hcp Pd in P63/mmc / r²SCAN / B0 184 GPa; vs experiment: Pd (fcc, Fm-3m): bulk modulus = 180.8 GPa
Ga3YN4 in P-43m, on the lattice of Ga3InN4 / GFN1-xTB (tight binding) / B0 45 GPa
TiPdSi in No. 216 / PBE+SOC / B0 145 GPa
Al4As3Sb in Pmm2 / LDA / B0 69 GPa
Hf2Ta3Nb2C7 in No. 107 / MACE-MPA-0 (machine-learned potential) / B0 332 GPa
K4PBr in No. 166 / PET-OMAD-S (machine-learned potential) / B0 10 GPa
Li2PbGeTe4 in I-4 / SevenNet-0+D3(BJ) (machine-learned potential) / B0 26 GPa
beta-H2CdO2 / SevenNet-0+D3(BJ) (machine-learned potential) / B0 48 GPa; vs experiment: bulk modulus = 37.6 GPa (powder, 300 K, X-ray diffraction in a diamond anvil cell)
Hf3S4Se2 in Cm / SevenNet-0+D3(BJ) (machine-learned potential) / B0 43 GPa
ordered CdSe0.5Te0.5 in No. 115 / PBEsol / B0 47 GPa
CoNi2Al6 in No. 139 / SevenNet-0 (machine-learned potential) / B0 131 GPa
Na2TaNbO6 in No. 146 / SevenNet-0+D3(BJ) (machine-learned potential) / B0 123 GPa
wurtzite ZnS in No. 186 / PBE / B0 69 GPa; vs experiment: bulk modulus = 80 GPa (energy-dispersive x-ray diffraction in a diamond anvil cell)
CdZn5S3Te3 in P3m1 / Stillinger-Weber (force field) / B0 88 GPa
cubic GaN, at 4 GPa / PBEsol / B0 206 GPa; vs experiment: GaN (P63mc) at ambient pressure: bulk modulus = 210 GPa (isotropic average of measured elastic constants)
PbSnSTe in No. 123 / optB88-vdW / B0 43 GPa
BiSbSe2Te in No. 160 / PET-MAD-S 1.6+D3(BJ) (machine-learned potential) / B0 35 GPa; vs experiment: BiSbSe2Te (alloy, R-3m): bulk modulus = 46.5 GPa (high-pressure X-ray diffraction)
In2AlAs2Sb in No. 44 / PET-OMAD-S (machine-learned potential) / B0 53 GPa
WPb2 in No. 181, on the lattice of WSn2 / r²SCAN / B0 195 GPa
GaAlP2 in R3m, on the lattice of GaAlAs2 / PBEsol / B0 49 GPa
cubic BaZrO3, started as Pm-3m / rigid-ion Morse (force field) / B0 180 GPa
Al3AsSb2 in No. 119 / PET-MAD-S 1.6 (machine-learned potential) / B0 55 GPa
InAlB2N4 in Pm / PET-OMat-S (machine-learned potential) / B0 176 GPa
TiCo4Al in No. 216 / EAM (force field) / B0 137 GPa
KSrBr3 in P4/mbm, on the lattice of KSrCl3 / PBE / B0 35 GPa
CoPtNi2Si4 in Pm / SevenNet-l3i5 (machine-learned potential) / B0 165 GPa
TlGaSSe in No. 187 / PET-OMAD-S+D3(BJ) (machine-learned potential) / B0 37 GPa
Zn2GaAl3O8 in No. 8 / MACE-MPA-0+D3(BJ) (machine-learned potential) / B0 193 GPa
ordered Sc0.5Al0.5N in No. 156 / SevenNet-0 (machine-learned potential) / B0 155 GPa
marcasite-type FeP2 in No. 58 / r²SCAN / B0 191 GPa
Ge in Pm-3m, at 10 GPa / PET-OMAD-S (machine-learned potential) / B0 126 GPa; vs experiment: Ge (Fd-3m): bulk modulus = 76 GPa (isotropic aggregate from single-crystal data)
ordered AlAs0.5Sb0.5 in No. 21 / PET-OMat-S (machine-learned potential) / B0 57 GPa